KMgSb in P4/nmm, no. 129, in the unit cell of KMgBi by AM05 => lowest q = 0 optical phonon frequency ν_opt (minus sign if imaginary) 72.78 cm^-1
MoReS4 in P-6m2, no. 187, under 6 GPa by r2SCAN+rVV10 => electronic DOS in a window of about ±0.2 eV centered on the Fermi energy 0.535 states/eV per atom
GdGaOSe2 in Pca21, no. 29 by PBE+U => total magnetic moment per atom 0.0 μ_B/atom
CdInAlO4 in Imma, no. 74, biaxially strained by +4.5% in the (001) plane, cell otherwise fixed by LDA => theoretical band gap 0.8 eV
WMoS2Te2, two-dimensional structure, biaxial strain ε_∥ = +1.2% by rev-vdW-DF2 (remark: doubtful) => harmonic average of the effective mass of holes over crystal directions 0.541 m₀
CaZn2P2 in P-3m1, -2% biaxial strain in the (0001) plane by SCAN => effective mass of electrons 0.34 m₀
Li6PBi in P-6m2, no. 187, -1.5% (0001) biaxial strain by PBEsol => lowest q = 0 optical phonon frequency ν_opt (minus sign if imaginary) 82.47 cm^-1
LaMn2Ge2 in I4/mmm, no. 139, -3% (001) biaxial strain by PBE => total magnetic moment per atom 0.8 μ_B/atom; vs observed: LaMn2Ge2 (I4/mmm): net moment 0.624 μB/atom (roughly, the net moment of a noncollinear order, at 10 K, by SQUID magnetometry, on a single crystal)
lithium aluminate (LiAlO2) in P63/mmc, no. 194 by PBE => mass per unit volume 2.738 g/cc, average nearest-neighbor distance ⟨d_NN⟩ 1.808 Å, lattice parameter a 2.896 Å, unit-cell edge length c 11.01 Å, smallest separation between any aluminum atom and another atom 1.942 Å; vs observed: LiAlO2 (γ, P41212): density 2.61 g/cm³ (theoretical (X-ray) density, from crystallographic data)
MgNiTe4 in P21/c, no. 14 by PBEsol => formation energy from the elements -0.3 eV atom⁻¹
Pb4HfZrSn2O12 in Amm2, no. 38, +1% (100) biaxial strain by PBE (remark: doubtful: it includes the strain energy of another functional's geometry) => elastic strain energy -5.343 meV atom⁻¹
high tridymite (silica) by Vashishta (force field) => V/N 17 A^3/atom; vs observed: volume 15.23 Å³/atom (diffraction)